DFT results

Formula, Space group, System, Method, Remark, Result, experiment
Zr2S3Se, P3m1, -, PBE+D3(BJ), -, computed smallest direct gap 1.016 eV, -
NiW3, Fm-3m, -, DFT (PBEsol), -, GH 50.43 GPa; polycrystalline Young's modulus (Hill) 143.0 GPa; C11 299.4 GPa; C12 283.7 GPa; C44 132.8 GPa; Poisson's ratio νH in the Hill approximation 0.417, -
LaY3Pt4Bi4, Cm, -1.2% biaxial strain in the (001) plane, DFT (PBEsol), -, mean atomic volume 25 Å^3/atom, -
VS2, Pa-3, +2% biaxial strain in the (001) plane, DFT (PBEsol), -, max. atomic spin moment ms 1.435 Bohr magnetons; strain energy per atom 8.893 meV atom⁻¹; mean biaxial stress (tension positive) 4.520 GPa, -
Hf5CN4, R-3m, ε_biax = -2.4% in the (0001) plane, DFT (PBEsol), -, lattice parameter a 3.124 Å; unit-cell parameter c 39.87 Å; theoretical density 14.20 g cm⁻³; average nearest-neighbor distance 2.231 Å; shortest C–neighbor distance in the first coordination shell 2.234 Å; maximum distance from C to its first-shell neighbors 2.234 Å, -
In3P2Sb, P3m1, ε_biax = -1% in the (0001) plane, DFT (PBEsol), -, strain energy per atom 2.492 meV atom⁻¹; mean biaxial stress (tension positive) -1.205 GPa, -
zincblende mercuric telluride, -, -, PET-MAD-S 1.6 (machine-learned potential), -, bulk modulus B 38 GPa, bulk modulus 42.3 GPa (zincblende)
YScGa4N6, Cm, -, r2SCAN meta-GGA, -, electron effective mass 0.48 m₀, -
rutile niobium dioxide, -, -, r2SCAN meta-GGA, -, mean atomic volume 12 Å^3/atom, NbO2 (I41/a): volume 11.59 Å³/atom (diffraction)
Na2TaNbO6, P4/mmm, -, DFT (PBEsol), -, mean atomic volume 12 Å^3/atom, -
rutile GeO2, P42/mnm, at 8 GPa, MACE-MPA-0+D3(BJ) (machine-learned potential), -, GH 136.7 GPa; polycrystalline Young's modulus (Hill) 347.4 GPa; C11 329.1 GPa; C12 221.5 GPa; C13 169.4 GPa; C33 511.1 GPa, "GeO2 (P42/mnm) at ambient pressure: C12 188.2 GPa (single crystal, ultrasonics), C13 187.4 GPa (single crystal, ultrasonics); GeO2 (rutile structure, P42/mnm) at ambient pressure: C11 337.2 GPa (298 K), C33 599.4 GPa (298 K); GeO2 (tetragonal, P42/mnm) at ambient pressure: shear modulus 150 GPa (isotropic average), Young's modulus 378 GPa"
MoWS2Te2, Cm, ε_biax = -0.75% in the (100) plane, rev-vdW-DF2, doubtful, electron effective mass 0.54 m₀, -
Al5Cu2Ni3, P4/mmm, "+3% [110] uniaxial strain, lateral dimensions fixed", SCAN, "doubtful: the k-mesh, or the interpolation on it, may be too coarse", density of electronic states g(E) within roughly 0.2 eV on either side of the Fermi level 0.266 states/eV per atom, -
Al4NiRu2Mn, Cmmm, -, DFT (PBEsol), -, mean atomic volume 13 Å^3/atom, -
GaInSTe, Pm, -, DFT (PBE), -, Debye temperature derived from elastic moduli 160.7 K, -
Sn2NiPdAg4, P-4m2, applied [001]–[110] shear of +4.5%, SCAN, doubtful, electronic DOS g(EF) 0.397 states/eV per atom, -